DFT results

In the lab, NbNO (P21/c) shows a volume of 10.65 Å³/atom (diffraction). With ωB97X, we obtain for baddeleyite-type NbNO in P21/c a volume of 11 Å^3/atom.
Calculations on Hf2CN in P63/mmc with r²SCAN yield a volume of 12 Å^3/atom.
With PBEsol, we obtain for LuGa2N3 in Imm2 a volume of 13 Å^3/atom.
With HSE06+D3, we obtain for H3OI in R3m a volume of 17 Å^3/atom.
Calculations on AgCuCdSnSeS3 in P1 (-3% biaxial strain in the (010) plane) with HISS yield a volume of 23 Å^3/atom.
Calculations on In4P2AsSb in P3m1 (-1% biaxial strain in the (0001) plane) with r2SCANh+SOC yield a volume of 28 Å^3/atom.
Calculations on CuSiPS in R3m with PET-OMAD-S (machine-learned potential) yield a volume of 17 Å^3/atom.
With LDA, we obtain for AlInZr2 in P4/mmm (+1% (100) biaxial strain) a volume of 20 Å^3/atom.
Calculations on Al2GaCuSc3Ge2 in Amm2 with PBEsol yield a volume of 17 Å^3/atom.
With PBEsol, we obtain for CoGeSi in P21/m a volume of 13 Å^3/atom.
With HSE06, we obtain for Hf2TiAlC4 in Pmmm a volume of 11 Å^3/atom.
Calculations on LiCuSc2Te4 in I-42m with LDA yield a volume of 30 Å^3/atom.
Calculations on Ta4AlW5 in P4/mmm (+1% biaxial strain in the (001) plane) with OFR2 yield a volume of 17 Å^3/atom.
With PBEsol, we obtain for AlPd2Y in P63/mmc a volume of 18 Å^3/atom.
With r2SCAN+D3(BJ), we obtain for SnInAlSrO6 in R3 a volume of 14 Å^3/atom.
Calculations on rock-salt barium monoxide in Fm-3m (-2.4% (001) biaxial strain) with rigid-ion Morse (force field) yield a volume of 20 Å^3/atom.
With N12, we obtain for InGa5As3Sb3 in P3m1 (+0.8% biaxial strain in the (0001) plane) a volume of 27 Å^3/atom.
With r²SCAN, we obtain for LiIn2AlCl6 in Fm-3m a volume of 23 Å^3/atom.
Calculations on Mo2ZrSiC4 in P3m1 (+1% (10-10) biaxial strain) with r²SCAN yield a volume of 13 Å^3/atom.
When unstrained ZnGeN2 (Pna21) is measured, the volume is 11.40 Å³/atom (diffraction). Calculations on orthorhombic ZnGeN2 in Pna21 (-2% uniaxial strain along [100]) with PET-MAD-S 1.6 (machine-learned potential) yield a volume of 11 Å^3/atom.
With PBEsol, we obtain for HfBaAs2 in P63/mmc a volume of 25 Å^3/atom.
Calculations on CdLaIn4 in P4/mmm with OFR2 yield a volume of 26 Å^3/atom.
With PBEsol, we obtain for Ta4ZnC2P in P-6m2 a volume of 14 Å^3/atom.
In experiments on unstrained CuSbS2 (Pnma), the volume is 20.69 Å³/atom (diffraction). With PET-OMat-S (machine-learned potential), we obtain for chalcostibite copper antimony disulphide in Pnma (+2.4% uniaxial strain parallel to [100]) a volume of 22 Å^3/atom.